DFT results

According to MS0, AuCa<sub>2</sub>ClO<sub>2</sub> (space group R-3m, rhombohedral) has a computed smallest direct gap of 3.154 eV.

According to r²SCAN, InO<sub>2</sub>Tl (space group Ima2, orthorhombic) has a volume of 18.6 Å³ per atom.

At the rVV10 level, C<sub>7</sub>H<sub>10</sub>O<sub>5</sub> (space group P1, triclinic) (pressure: 4 GPa) (remark: without LO-TO splitting) shows a highest zone-center phonon frequency of 3116 cm⁻¹.

According to mBEEF, Co4PdNi (space group Cm) has a computed band gap of 0.00 eV.

At the rev-vdW-DF2 level, Cu<sub>4</sub>SSb<sub>4</sub>Se<sub>3</sub>Te<sub>4</sub> (space group Pm, monoclinic) ((001) biaxial strain, ε = -1%) shows a mean electron effective mass of 0.10 electron masses.

At the MACE-MPA-0 (machine-learned potential) level, Mo<sub>3</sub>NP (space group Cmcm, orthorhombic) shows a lowest optical phonon at the zone centre (negative if imaginary) of 49.05 cm⁻¹.

According to CHGNet 0.3.0 (machine-learned potential), SiZr<sub>2</sub> (space group I4/mcm, tetragonal) (-1.2% strain applied along the [110] axis) has a volume of 19.6 Å³ per atom. In experiments on unstrained SiZr2 (I4/mcm), the volume is 19.29 Å³/atom (diffraction).

According to mBEEF, CuDyOSe (space group P4/nmm, tetragonal) has a density of states within about 0.2 eV of the Fermi level of 0.822 states/eV per atom, a spin polarisation near the Fermi level of -85.09 % and a largest spin moment on one atom of 4.575 μB.

According to r²SCAN, B<sub>4</sub>Ni<sub>2</sub>Ta (space group Immm, orthorhombic) has a bulk modulus of 284 GPa.

According to HSE06+BSE, MgSb2O6 (space group P-31m) has a refractive index at 589 nm with excitons of 1.916. When MgSb2O6 (bystromite, P42/mnm) is measured, the refractive index is 1.885 (at 589 nm).

At the r²SCAN level, Ta4Nb7 (space group P-1) (-1% biaxial strain in the (001) plane) shows a density of states within about 0.4 eV of the Fermi level of 1.349 states/eV per atom, an energy relative to the unstrained cell of 2.148 meV/atom and a mean in-plane stress, positive in tension of -1.893 GPa.

According to r²SCAN, NbW (space group Cmmm, orthorhombic) has a formation energy of -0.05 eV per atom.